First-principles data

According to MS-B86bl, tetragonal Nb5Te4 (I4/m, No. 87) (+3% uniaxial strain along [001]) has a computed Eg of 0.00 eV.
According to HSE06@PBE, trigonal ordered Mg0.5Zn0.5O (P3m1, No. 156) has a computed Eg of 3.60 eV. Measurements on Mg0.5Zn0.5O (alloy) find a band gap of 4.5 eV (film).
At the GW (G0W0@r2SCAN) level, triclinic C10HgMn2O10 (P-1, No. 2) (+1.5% biaxial strain in the (010) plane) shows a computed Eg of 4.56 eV.
According to r2SCAN meta-GGA, Rb2AgCoCl6 (P-3m1) has a computed Eg of 1.14 eV.
At the TM level, orthorhombic AuNi2Sn2 (Pmma, No. 51) shows a computed Eg of 0.00 eV.
At the GGA-PBEsol level, monoclinic KRbCd2Ir2Cl12 (C2, No. 5) (+2% uniaxial strain along [100], other dimensions held) shows a computed Eg of 2.21 eV.
At the r2SCANh level, beta-Mg2SiO4 (at 20 GPa) shows a computed Eg of 7.17 eV. In the lab, Mg2SiO4 (forsterite, Pnma) at ambient pressure shows a band gap of 8.7 eV (300 K, normal-incidence specular reflectance).
According to HSE06 hybrid DFT, MgCdZn4S6 (Cm) has a computed Eg of 3.26 eV.
At the DFT-LDA level, orthorhombic VRuCoNi (Pmmm, No. 47) (on the lattice of VRuCoPt) shows a computed Eg of 0.00 eV.
At the PBE0@PBE level, ilmenite-type ZnSnO3 (+1% uniaxial strain along [0001], other dimensions held) shows a computed Eg of 3.99 eV. In experiments on unstrained ZnSnO3 (R-3), the band gap is 3.7 eV (powder, optical absorption).
According to DFT-LDA, rhombohedral Pb4CdS2Se3 (R3m, No. 160) (at 2 GPa) has a computed Eg of 0.33 eV.
At the HISS level, tetragonal CuAuInAlTe4 (I-4, No. 82) (+0.8% biaxial strain in the (110) plane) shows a computed Eg of 1.11 eV.
According to AM05, cubic WSTe (F-43m, No. 216) has a computed Eg of 0.00 eV.
At the HSEsol level, monoclinic LiCrS2 (C2/m, No. 12) shows a computed Eg of 2.04 eV.
According to HSE06 hybrid DFT, Na2HgSnS2Te2 (Fmm2) (+1% uniaxial strain along [001]) has a computed Eg of 0.69 eV.
According to PBEsol+D3(BJ), tetragonal Al8Ge (I4/mmm, No. 139) has a computed Eg of 0.00 eV.
At the HSE06 hybrid DFT level, triclinic Hg2Zn3Se2STe2 (P1, No. 1) (Cm order with 54% unlike pairs) shows a computed Eg of 0.93 eV.
According to HSE06 hybrid DFT, monoclinic Cu2HgGeS4 (C2, No. 5) has a computed Eg of 1.27 eV. As measured, Cu2HgGeS4 (high-temperature orthorhombic, Pmn21) has a band gap of 1.6 eV.
According to DD-PBE0, monoclinic Ba2UP2O10 (C2/m, No. 12) (+2.25% biaxial strain in the (100) plane, other dimensions held) has a computed Eg of 6.28 eV.
At the HSE06 hybrid DFT level, tetragonal Ti3MoRu3Co (P4mm, No. 99) shows a computed Eg of 0.00 eV.
At the HSE06 hybrid DFT level, Ga2SeS (P2/m) (+0.5% uniaxial strain along [010]) shows a computed Eg of 2.13 eV.
At the MS0 level, hexagonal Cr (P63/mmc, No. 194) shows a computed Eg of 0.00 eV. Measurements on Cr (phase not stated) find a band gap of 0 eV (metallic, no gap).
According to N12, SnMo3S7Te (P3m1) has a computed Eg of 0.00 eV.
According to r2SCAN meta-GGA, AgZnSeH (R-3m) (on the lattice of NaZnSeH) has a computed Eg of 1.68 eV.